Computed values

We ran GW (G0W0 from PBE) on cubic BaSnO3 (+1% axial strain in the [111] direction) and found that its computed E_gap is 2.05 eV. Experimentally, unstrained BaSnO3 (perovskite, Pm-3m) has a band gap of 3.1 eV. We ran DFT-PBEsol on tetragonal SiO2 in I4_1/amd and found that its computed E_gap is 6.03 eV. In the lab, SiO2 (phase not stated) shows a band gap of 9.0 eV (indirect). When fluorite-type PtAl2 in Fm-3m ((001) biaxial strain, ε = -1%) is calculated with DFT (r2SCAN), the computed E_gap is 0.00 eV. Experiment gives unstrained PtAl2 (Fm-3m) a band gap of 0 eV (a metal, no gap). We ran LAK on monoclinic CuAlW2O8 in P2 and found that its computed E_gap is 0.86 eV. We ran HSE06@PBE on NaBaZrBiO6 in F-43m and found that its computed E_gap is 2.77 eV. When hexagonal TiSiC2 in P6_3mc is calculated with GW (G0W0 from PBEsol), the computed E_gap is 1.68 eV. We ran DFT-PBE on trigonal AuAg2Cd in P3m1 (constrained to the AuAg2In lattice) and found that its computed E_gap is 0.00 eV. We ran HSEsol on rhombohedral Ga7AlP2As6 in R3 and found that its computed E_gap is 0.25 eV. We ran hybrid DFT (HSE06) on tetragonal ScAlN2 in P4/mmm ((100) plane strained biaxially by +2.4%, remaining dimensions unchanged) and found that its computed E_gap is 1.81 eV. When trigonal Ta2Nb4C3 in P-3m1 (+0.75% axial strain in the [1-100] direction) is calculated with DFT-PBE, the computed E_gap is 0.00 eV. When hexagonal W3MoS8 in P-6m2 (under 4 GPa) is calculated with HSE06@PBE, the computed E_gap is 1.05 eV. In the lab, Mo0.25W0.75S2 (alloy, P63/mmc) shows a band gap of 2.27 eV (1 layer, 300 K, scanning tunnelling spectroscopy). We ran PBEsol+D3 on CdZnF4 in Cmmm (at 9 GPa) and found that its computed E_gap is 3.23 eV. When monoclinic CdZn5O6 in Cm ((010) biaxial strain, ε = -3%) is calculated with HSE06@PBE, the computed E_gap is 2.08 eV. We ran hybrid DFT (HSE06) on monoclinic ScLuAl2O6 in P2_1/c (under 6 GPa) and found that its computed E_gap is 4.98 eV. We ran vdW-DF2 on orthorhombic Li2SrNb2O7 in Cmcm ((001) plane strained biaxially by +1.5%, remaining dimensions unchanged) and found that its computed E_gap is 1.71 eV. We ran HSE06@PBE on rock-salt RbCl in Fm-3m and found that its computed E_gap is 6.12 eV. Experimentally, it has a band gap of 8.5 eV (rock salt, mostly low-temperature values). We ran PBE+D3(BJ) on rhombohedral InSbTe3 in R3m and found that its computed E_gap is 0.00 eV. When In2O3 in R-3 is calculated with HSE06@PBE, the computed E_gap is 2.63 eV. When In2O3 (cubic, Ia-3) is measured, the band gap is 2.8 eV. We ran MS2 on cubic Ir3ZnN in Pm-3m and found that its computed E_gap is 0.00 eV. We ran HSE06@PBE on rhombohedral InGaS2 in R3m (constrained to the InGaSe2 lattice) and found that its computed E_gap is 1.07 eV. We ran HSEsol on tetragonal Ba2ZrTiO6 in P4/mmm (-1% axial strain in the [110] direction) and found that its computed E_gap is 3.71 eV. Experimentally, unstrained Ba2ZrTiO6 (alloy, Pm-3m) has a band gap of 3.3 eV (diffuse reflectance). When tetragonal Sr2TiSnO6 in I4/m ((001) biaxial strain, ε = +2.4%) is calculated with DFT-PBE, the computed E_gap is 2.71 eV. When trigonal PbSi5C5Sn in P3m1 ((0001) biaxial strain, ε = +1.6%) is calculated with DFT (LDA), the computed E_gap is 0.00 eV. We ran rev-vdW-DF2 on demicheleite-(I) (BiSI) in Pnma (-3% axial strain in the [100] direction) and found that its computed E_gap is 1.62 eV. In the lab, unstrained BiSI (Pnma) shows a band gap of 1.63 eV (band-edge photoluminescence peak at room temperature). When rhombohedral Bi2Se3 in R-3m is calculated with DFT (r2SCAN), the computed E_gap is 0.40 eV. Experiment gives it a band gap of 0.3 eV (quintuple-layer structure, ARPES). When tetragonal In2PSb in P-4m2 is calculated with PBE0, the computed E_gap is 0.94 eV. When hexagonal TiPdGe in P-62m is calculated with r2SCAN+rVV10, the computed E_gap is 0.00 eV. We ran DFT-PBE on monoclinic Ga2Al3P3As2 in Cm ((100) biaxial strain, ε = -3%) and found that its computed E_gap is 1.11 eV. When orthorhombic MoReS3Se in Pmm2 (sheared by +1.2% between the [001] and [100] axes) is calculated with PBE+D3(BJ), the computed E_gap is 0.00 eV. When InCu3O2 in R-3m (+3.6% biaxial strain in the (0001) plane) is calculated with DFT-PBEsol, the computed E_gap is 0.00 eV. When hexagonal B2NP in P-6m2 is calculated with rev-vdW-DF2, the computed E_gap is 0.49 eV. When AgBiO2 in C2/m is calculated with r2SCAN+D3(BJ), the computed E_gap is 1.47 eV.